LaCoI (space group P-3m1)
functional: r2SCAN+rVV10
density: 6.10 g/cm³
energy above competing phases: 63 meV/atom
cohesive energy: 4.39 eV/atom
states at Fermi level: 0.34 per eV per atom

TaLi3S4 (space group P-43m, No. 215)
functional: DFT (r2SCAN)
density: 2.45 g/cm³
energy above competing phases: 54 meV/atom
cohesive energy: 4.40 eV/atom

RbSn2Ta3O10 (space group Amm2)
functional: DFT (r2SCAN)
shear modulus: 21.1 GPa
Young's modulus: 59 GPa

ReMnSr2O6 double perovskite
functional: r2SCAN+rVV10
density: 6.88 g/cm³
energy above competing phases: -9 meV/atom
cohesive energy: 5.81 eV/atom
states at Fermi level: 0.22 per eV per atom

β-selenium dioxide (space group Pmc2_1, No. 26)
functional: the RPA on formation and cohesion (on PBEsol's orbitals)
formation energy by the RPA: -0.72 eV per atom
cohesive energy by the RPA: 3.08 eV per atom
expt.: SeO2 (P42/mbc): formation enthalpy -225.35 kJ/mol, or -0.77853 eV/atom (298 K)

platinum dibismuthide (space group P-3m1, No. 164)
functional: r2SCAN+rVV10
density: 12.80 g/cm³
energy above competing phases: 60 meV/atom
cohesive energy: 3.95 eV/atom
states at Fermi level: 0.59 per eV per atom
expt.: PtBi2 (pyrite, Pa-3): density 13.526 g/cm³ (298 K)

CrOsB8 (space group P21212)
functional: DFT-PBE
density: 6.92 g/cm³
energy above competing phases: 96 meV/atom
cohesive energy: 6.38 eV/atom
states at Fermi level: 0.37 per eV per atom

CrFeK6S6 (space group Cm, No. 8)
functional: DFT (r2SCAN)
energy of formation: -1.23 eV/atom

Bi4Si3O12 (space group I-43d)
functional: DD-r2SCANH with spin-orbit coupling
calculated band gap: 5.82 eV
expt.: optical gap 4.35 eV (single crystal, transmission cut-off wavelength)

BaCs2AsI (space group P4/nmm, No. 129)
functional: DFT-PBE
density: 3.76 g/cm³
energy above competing phases: 49 meV/atom
cohesive energy: 2.56 eV/atom

La3Cu3Sb4 (space group I-43d)
functional: r2SCAN+rVV10
net moment: 0.00 μB/atom

Sr2PdWO6 (space group P21/c)
functional: r2SCAN+rVV10
volume: 13.0 Å³/atom

Fe3CaO6 (space group C2/m, No. 12)
functional: DFT (r2SCAN)
density: 4.17 g/cm³
energy above competing phases: 116 meV/atom
cohesive energy: 5.18 eV/atom

CsK2ScP2O8 (space group P-3m1, No. 164)
functional: DFT (r2SCAN)
net moment: 0.00 μB/atom

Ba3IrC3N3 (space group R-3c, No. 167)
functional: DFT (r2SCAN)
energy of formation: -0.68 eV/atom

Ni2NaO4 (space group I4_1/amd, No. 141)
functional: DFT (r2SCAN)
remark: the magnetic order is undecided
largest atomic moment: 0.49 μB
magnetisation: 0.16 T
size of the spin polarisation at Fermi level: 100 %
lead of parallel spins over the best other order: 2 meV per magnetic atom